rhombohedral Al4C3 [R-3m], +1.5% uniaxial strain along [0001] / LDA / volume 11 Å³/atom; vs experiment: unstrained Al4C3 (R-3m): volume = 11.42 Å³/atom (diffraction)
InAl2Sb3 [I-4m2] / PBEsol (remark: without LO-TO splitting) / highest zone-center phonon frequency 322 cm-1
cadmium selenide [P6₃/mmc] / PET-OMAD-S (machine-learned potential) / shear modulus (Hill average) 12.29 GPa / Young's modulus (Hill average) 34.81 GPa / energy relative to the wurtzite structure 129.1 meV/atom / Poisson's ratio (Hill average) 0.416 / longitudinal speed of sound in a polycrystal 3.490 km/s / transverse speed of sound in a polycrystal 1.324 km/s; vs experiment: CdSe (P63mc): shear modulus = 15.29 GPa (polycrystal, 295 K, from pulse-echo speeds of sound), Young's modulus = 42 GPa, Poisson's ratio = 0.37, longitudinal speed of sound = 3.57 km/s (single crystal, low temperature, resonant Brillouin scattering), transverse speed of sound = 1.622 km/s (polycrystal, 295 K, ultrasonic pulse-echo)
HgZnS2 [P3m1] / PET-MAD-S 1.6 (machine-learned potential) / volume 23 Å³/atom
Nb₂TaC₃ [P-3m1] / PET-OMat-S (machine-learned potential) / volume 11 Å³/atom
MgZnO2 [P-6m2], +1% uniaxial strain along [1-100] / rigid-ion Morse (force field) / energy relative to the unstrained cell 0.205 meV/atom / uniaxial stress, positive in tension 0.617 GPa
KBr [Fm-3m], on the lattice of KCl / PBE+D4 / theoretical band gap 4.8 eV; vs experiment: unstrained KBr (rock salt, Fm-3m): band gap = 7.4 eV (mostly low-temperature values)
Zn₄TeS₃ [P-43m] / PBEsol / mean lattice thermal conductivity at 300 K 14.79 W/(m K) / mean lattice thermal conductivity at 300 K with a single isotope of each element 15.80 W/(m K)
NaNCS [R3m] / PBEsol / volume 20 Å³/atom; vs experiment: NaNCS (Pnma): volume = 19.36 Å³/atom (diffraction)
Na₃KI₄ [Pm-3m] / LDA (remark: doubtful: it includes the strain energy of another functional's geometry) / energy of mixing from NaI and KI in the Fm-3m structure 26.12 meV/atom
AgLi [I41/amd] / PBEsol (remark: without LO-TO splitting) / highest zone-center phonon frequency 370 cm-1
Al₂GaP₂As [P3m1], (0001)-plane biaxial strain: +3%, cell clamped out of plane / PBEsol / theoretical band gap 1.1 eV